| Crystal | Space group | Case | Functional | Volume [Å³/atom] | experiment |
|---|---|---|---|---|---|
| SnSb$_2$Se$_2$Te$_2$ | R$\bar{3}$m, No. 166 | - | LDA | 27.4 | - |
| Ge$_2$C$_3$ | R3m, No. 160 | - | rVV10 | 11.7 | - |
| Zr$_2$Mo$_3$C$_3$Sn$_2$ | P3m1, No. 156 | under an applied pressure of 12 GPa | PET-OMAD-S (machine-learned potential) | 16.3 | - |
| face-centered cubic Ti | - | - | optB88-vdW | 17.0 | Ti (P63/mmc): volume 17.66 Å³/atom (diffraction) |
| Sc$_5$In$_2$N$_7$ | Immm, No. 71 | 29% unlike-species pairs, Immm ordering | PBEsol | 11.6 | - |
| 3R-MoS$_2$ | - | under uniaxial strain of +2.4% in the [11$\bar{2}$0] direction | PET-OMAD-S+D3(BJ) (machine-learned potential) | 16.4 | unstrained MoS2 (R3m): volume 17.61 Å³/atom (diffraction) |
| Sn$_2$PbSi$_2$ | R3m, No. 160 | - | PW91 | 31.3 | - |
| In$_2$ScAlN$_4$ | Cm, No. 8 | under uniaxial strain of -1% in the [100] direction | AM05 | 13.8 | - |
| Zn$_2$AsI | R3m, No. 160 | - | PBE+D3(BJ) | 26.9 | - |
| 2H-WSe$_2$ | - | - | LDA | 19.5 | volume 20.26 Å³/atom (diffraction) |
| Pb$_6$O | P$\bar{3}$1c, No. 163 | (0001)-plane biaxial strain: -3% | TPSS | 26.4 | - |
| Ga4PN3 | P-43m | at 10 GPa | PBE | 13.0 | - |